Calculated properties

According to DFT-HSE06, a U2N2Te(101) slab [I4/mmm, tetragonal] (3.7 Å thick layer) (remark: doubtful) has a calculated electronic band gap of 1.23 eV.
According to DFT-r2SCAN, Lu2Hf4C3N3 [P2/m, monoclinic] has a calculated electronic band gap of 0.00 eV.
At the DFT-PBEsol level, PbCdSn2Se3S [Cm, monoclinic] shows a calculated electronic band gap of 0.22 eV.
At the DFT (LDA) level, monoclinic Ba2BiSbO6 shows a calculated electronic band gap of 1.77 eV.
At the DFT-HSE06 level, a (100) thin film of Mg2LaZn2 (~9 Å thick, indexed on the ordered crystal's axes, outermost La replaced by Ce) shows a calculated electronic band gap of 0.00 eV.
At the rev-vdW-DF2 level, a sheet of TiBi [P4/nmm] (3 layers) shows a calculated electronic band gap of 0.00 eV.
According to DFT-r2SCAN, the (110) surface of ZrWO4 [I41/amd] (7.0 Å film) has a calculated electronic band gap of 0.00 eV.
According to HSEsol+SOC, PbSn2Te3 [Immm] (remark: doubtful: the gap is so narrow that the bands may be crossed or inverted) has a calculated electronic band gap of 0.04 eV.
At the HSE12 level, the (101) surface of V2Sn [I4/mmm] (12.1 Å film) shows a calculated electronic band gap of 0.00 eV.
At the DFT-HSE06 level, an α-AgVO3(001) slab (5.3 Å thick layer) shows a calculated electronic band gap of 3.21 eV.
At the DFT-HSE06 level, SmOBr [P4/nmm] (remark: doubtful) shows a calculated electronic band gap of 3.31 eV.
According to DFT-r2SCAN, BaIr [P63/mmc, hexagonal] has a calculated electronic band gap of 0.00 eV.
At the DFT-HSE06 level, UCuBi2 [P4/nmm, tetragonal] (remark: not the ground state) shows a calculated electronic band gap of 0.00 eV.
According to HISS, a (10-10) film of Sc3Pt2Ga3 (about 12 Å thick (on the ordered crystal's own axes), with Pd for the outermost Pt) has a calculated electronic band gap of 0.00 eV.
According to MVS, TiAgIn [P63/mmc, hexagonal] has a calculated electronic band gap of 0.00 eV.
At the DSH level, ordered BaZnSe1.5S0.5 [Pm, monoclinic] shows a calculated electronic band gap of 3.73 eV.
At the HSE12s level, the (110) surface of Ti3IrO [Cmcm] (8.6 Å film) shows a calculated electronic band gap of 0.00 eV.
At the HISS+SOC level, La2Fe2Al2C [C2/m, monoclinic] shows a calculated electronic band gap of 0.00 eV.
According to HSE06+D3(BJ), a 2D sheet of PtPdTe3Se [P3m1, trigonal] (3 layers thick) has a calculated electronic band gap of 0.00 eV.
According to DFT (LDA), the (001) surface of ZrNiSi2 [Cmcm] (9.6 Å film) has a calculated electronic band gap of 0.00 eV.
At the DFT-HSE06 level, the (10-10) surface of hcp Ba [P63/mmc] (7.5 Å film) shows a calculated electronic band gap of 0.00 eV. In the lab, bulk Ba (Im-3m) shows a band gap of 0 eV (a metal, no gap).
At the DFT-HSE06 level, a LiSrP(11-20) slab [P-6m2, hexagonal] (6.4 Å thick layer) shows a calculated electronic band gap of 0.69 eV.
According to DFT-r2SCAN, a Sc2Co2Si(100) slab [Immm, orthorhombic] (7.5 Å thick layer) has a calculated electronic band gap of 0.00 eV.
At the DFT-HSE06 level, Sc2C [P-3m1, trigonal] shows a calculated electronic band gap of 0.00 eV.
At the DFT-HSE06 level, a La2CuZnSi2(11-20) slab [P-6m2, hexagonal] (6.2 Å thick layer) shows a calculated electronic band gap of 0.00 eV.
According to HSE12, TiCoAl4 [Amm2] has a calculated electronic band gap of 0.00 eV.
According to HISS+SOC, Ba2SeTe [P4/mmm] has a calculated electronic band gap of 2.45 eV.
At the DFT-PBEsol level, a Mg2In7(0001) slab [P-31m, trigonal] (7.3 Å thick layer) shows a calculated electronic band gap of 0.00 eV.
According to PBEsol+DMFT, a (11-20) thin film of VTlF2 (~10 Å thick, indexed on the ordered crystal's axes, outermost Tl replaced by Al) has a calculated electronic band gap of 0.00 eV.
According to DFT-HSE06, a CaY2Au3(101) slab [P4/mmm, tetragonal] (10.1 Å thick layer) has a calculated electronic band gap of 0.00 eV.
According to TPSS, YbHCl [P4/nmm, tetragonal] (remark: 4f levels left out) has a calculated electronic band gap of 4.44 eV.
At the SCAN+rVV10 level, Sc4FeAl3 [P4/mmm, tetragonal] shows a calculated electronic band gap of 0.00 eV.